Simulation summary

[DFT-PBE] FeCoPdNi (No. 47): magnetic moment = 1.38 μ_B/atom; vs measured: Fe0.25Co0.25Ni0.25Pd0.25 (alloy, Fm-3m): saturation moment per atom 1.458 μB (50 K, isothermal magnetization curve)
[DFT-PBEsol] Fe2CoNiB2 (Pma2), +1% biaxial strain in the (001) plane: magnetic moment = 0.75 μ_B/atom
[PW91] nickel (No. 225): magnetic moment = 0.63 μ_B/atom; vs measured: saturation moment per atom 0.61 μB (fcc, 298 K)
[PBE+D3(BJ)] NbMo2ReS8 (No. 187), (0001) plane strained biaxially by -1.5%: magnetic moment = 0.04 μ_B/atom
[DFT (r2SCAN)] CsFeTlF6 (No. 74): magnetic moment = 0.00 μ_B/atom
[DFT-PBEsol] ThCr2Si2-type LaCo2P2 (No. 139): magnetic moment = 0.17 μ_B/atom; vs measured: saturation moment per atom 0.16 μB
[PBE+D3(BJ)] VReSe4 (P-6m2), on the lattice of WReSe4: magnetic moment = 0.18 μ_B/atom
[DFT-PBE] Ta3Co5Si2 (No. 127): magnetic moment = 0.07 μ_B/atom